Calculated properties

At the r²SCAN level, trigonal Ge4 Hf8 Pd1 Te8 (P3m1) shows an elastic shear modulus of 19 GPa and an elastic modulus (E) of 50 GPa.
At the r2SCAN+rVV10 level, monoclinic Hf1 O6 Ti2 (C2/m) shows an elastic shear modulus of 50 GPa and an elastic modulus (E) of 139 GPa.
At the r2SCAN+rVV10 level, orthorhombic H1 I2 K3 (Pnma) shows an elastic shear modulus of 7 GPa and an elastic modulus (E) of 17 GPa.
At the r2SCAN+rVV10 level, tetragonal Ca1 Ga1 N1 (P4/nmm) shows an elastic shear modulus of 60 GPa and an elastic modulus (E) of 146 GPa.
According to r²SCAN, tetragonal Mg2 Rh2 Zr1 (I4/mmm) has an elastic shear modulus of 54 GPa and an elastic modulus (E) of 136 GPa.
At the r2SCAN+rVV10 level, CsLiZn12Al2 (Amm2) shows an elastic shear modulus of 14 GPa and an elastic modulus (E) of 39 GPa.
At the r²SCAN level, orthorhombic In2 Ni1 Y1 (Cmcm) shows an elastic shear modulus of 45 GPa and an elastic modulus (E) of 114 GPa.
At the r2SCAN+rVV10 level, Ba3In2Sn2Cl2 (P63/mmc) shows an elastic shear modulus of 21 GPa and an elastic modulus (E) of 52 GPa.
At the r²SCAN level, triclinic Ba25 F54 Sn1 (P1) shows an elastic shear modulus of 22 GPa and an elastic modulus (E) of 58 GPa.
At the r2SCAN+rVV10 level, trigonal Ca4 Mg2 S3 Sb2 (P3̄m1) shows an elastic shear modulus of 34 GPa and an elastic modulus (E) of 83 GPa.
According to r²SCAN, orthorhombic Be1 Mg4 Pd5 (Cmmm) has an elastic shear modulus of 28 GPa and an elastic modulus (E) of 78 GPa.
At the r²SCAN level, hexagonal N1 Os1 Re4 (P6̄m2) shows an elastic shear modulus of 231 GPa and an elastic modulus (E) of 585 GPa.
According to r2SCAN+rVV10, monoclinic Br4 Nb1 O1 Rb1 (C2) has an elastic shear modulus of 13 GPa and an elastic modulus (E) of 31 GPa.
At the r²SCAN level, orthorhombic Cu1 Lu1 S3 Sr1 (Cmcm) shows an elastic shear modulus of 24 GPa and an elastic modulus (E) of 65 GPa.
According to r²SCAN, orthorhombic Al1 Ru6 Si2 Ti3 (Immm) has an elastic shear modulus of 128 GPa and an elastic modulus (E) of 328 GPa.
According to r2SCAN+rVV10, HfS2 (Pnma) has an elastic shear modulus of 30 GPa and an elastic modulus (E) of 73 GPa.
According to r2SCAN+rVV10, CuGaSiTe4 (Pc) has an elastic shear modulus of 24 GPa and an elastic modulus (E) of 61 GPa.
According to r²SCAN, hexagonal B1 C1 Re2 (P6̄m2) has an elastic shear modulus of 273 GPa and an elastic modulus (E) of 669 GPa.
According to r²SCAN, tetragonal Ba3 O5 (I4mm) has an elastic shear modulus of 34 GPa and an elastic modulus (E) of 87 GPa.
At the r2SCAN+rVV10 level, rhombohedral As1 La1 Li4 Na2 Sb2 (R3m) shows an elastic shear modulus of 34 GPa and an elastic modulus (E) of 79 GPa.
At the r²SCAN level, ZrPtGa2 (Cmcm) shows an elastic shear modulus of 67 GPa and an elastic modulus (E) of 175 GPa.
At the r2SCAN+rVV10 level, tetragonal As4 In3 Te2 Zn3 (P4̄m2) shows an elastic shear modulus of 21 GPa and an elastic modulus (E) of 56 GPa.
At the r²SCAN level, tetragonal B2 Cd2 Ir1 Rh4 Si1 (P4/mbm) shows an elastic shear modulus of 90 GPa and an elastic modulus (E) of 239 GPa.
According to r²SCAN, orthorhombic N2 O1 Si2 (Imm2) has an elastic shear modulus of 95 GPa and an elastic modulus (E) of 227 GPa. Measurements on N2 O1 Si2 (Cmc21) find a shear modulus of 90.6 GPa (polycrystal, 100% dense, ultrasonic pulse-echo overlap and resonance) and a Young's modulus of 220 GPa (ceramic, hot-pressed).